Computed values

[LDA] Ge2SbAlTe5 [P3m1, No. 156] (remark: doubtful): elastic constant C11 = 30.72 GPa, elastic constant C12 = 92.70 GPa, elastic constant C13 = 28.60 GPa, elastic constant C33 = 57.59 GPa, elastic constant C44 = -126.0 GPa
[PBE] ScAlP2 [P3m1, No. 156], lattice parameters set to GaAlP2 values: hole mass (harmonic mean over directions) = 2.124 m_e
[LDA] ordered CdSe0.8Te0.2 [I-4m2, No. 119]: elastic Debye temperature = 165.1 K
[PBEsol] Na4MgTe2Cl2 [I4/mmm, No. 139], -2.25% uniaxial deformation along [110]: theoretical smallest direct gap = 1.167 eV
[PBEsol] La5Si5I3 [C2/m, No. 12], (001) in-plane biaxial strain of -2%: longest distance from Si to its first shell of neighbours = 2.447 Å, strain normal to the (001) plane = 1.898 %
[r²SCAN] IrCo3 [R-3m, No. 166] (remark: doubtful: it includes the strain energy of another functional's geometry): formation energy = 0.05 eV per atom
[PBEsol] ordered IrPtGe0.5Si1.5 [Pm, No. 6], +2% uniaxial deformation along [100]: theoretical band gap = 0.00 eV
[PBE] Ba2Sb2O5 [P21/c, No. 14], +2% (001) biaxial strain, out-of-plane dimension fixed (remark: doubtful): hole mass (harmonic mean over directions) = 1.492 m_e
[HSE06@PBE] pyrochlore In2Ge2O7, pressure: 4 GPa: theoretical band gap = 3.20 eV [observed: In2Ge2O7 (C2/m) at ambient pressure: band gap 4.43 eV]
[revTPSS] ordered Mg2Sn0.5Si0.5O4 [P3m1, No. 156], +1.5% strain along the [0001] axis, no transverse cell relaxation: hole mass (harmonic mean over directions) = 3.331 m_e, energy relative to the unstrained cell = 2.011 meV/atom, uniaxial stress, positive in tension = 4.380 GPa
[PBE] InAlSe3 [R-3c], at 2 GPa: lattice constant a = 6.745 Å, lattice constant c = 17.36 Å, density = 5.516 g/cm³, mean distance to the nearest neighbour = 2.558 Å, shortest distance from Al to its first shell of neighbours = 2.552 Å, longest distance from Al to its first shell of neighbours = 2.552 Å
[PBEsol] omega-phase Zr: elastic Debye temperature = 306.2 K [observed: Debye temperature 306.1 K (polycrystal, from elastic constants, from ultrasonic speeds at about 7-11 GPa)]